Calculated properties

trigonal Cu2UP2 (P-3m1, no. 164)
functional: HISS
net magnetization: 0.40 μB per atom

trigonal Al4AuCo3 (P3m1, no. 156)
functional: r²SCAN+rVV10
net magnetization: 0.60 μB per atom

trigonal Ni2IrV2Si4 (P3m1, no. 156), under uniaxial strain of +2% in the [0001] direction
functional: PBEsol
net magnetization: 0.17 μB per atom

tetragonal Ni6MnTa (P4/mmm, no. 123)
functional: rVV10
net magnetization: 0.54 μB per atom

orthorhombic Pb6V2Nb (C222, no. 21)
functional: LDA
net magnetization: 0.44 μB per atom

trigonal Nb2NiBa3O9 (P-3m1, no. 164)
functional: LDA+U
net magnetization: 0.13 μB per atom
experiment: saturation moment per atom 0.1467 μB (polycrystal, in a saturating field, 1.4 K, high-field DC magnetization)

tetragonal Co3Fe (P4/mmm, no. 123)
functional: HSE06
remark: not the ground state
net magnetization: 1.24 μB per atom

CoTaMo4 (Cmmm)
functional: PBEsol
net magnetization: 0.30 μB per atom

Tl2NiCl5 (I4mm)
functional: mBJ
net magnetization: 0.12 μB per atom

tetragonal Mg2PdIr2MnTi2 (P-4m2, no. 115)
functional: r2SCAN
net magnetization: 0.37 μB per atom

monoclinic FeBiNa2O4 (P2/m, no. 10)
functional: r2SCAN
net magnetization: 0.00 μB per atom

tetragonal SnCo6Hf (P4/mmm, no. 123)
functional: PBEsol+SOC
net magnetization: 0.71 μB per atom

tetragonal C4H12Cl2CoN20 (P4nc, no. 104), P = 4 GPa
functional: HSE06
net magnetization: 0.03 μB per atom

FeBi6O12 (R-3)
functional: PBEsol
net magnetization: 0.14 μB per atom

CrNiSi (Pnma), spins 90° spiral
functional: LDA
net magnetization: 0.00 μB per atom

HfNb2CrC4 (C2/m)
functional: HSE06
net magnetization: 0.30 μB per atom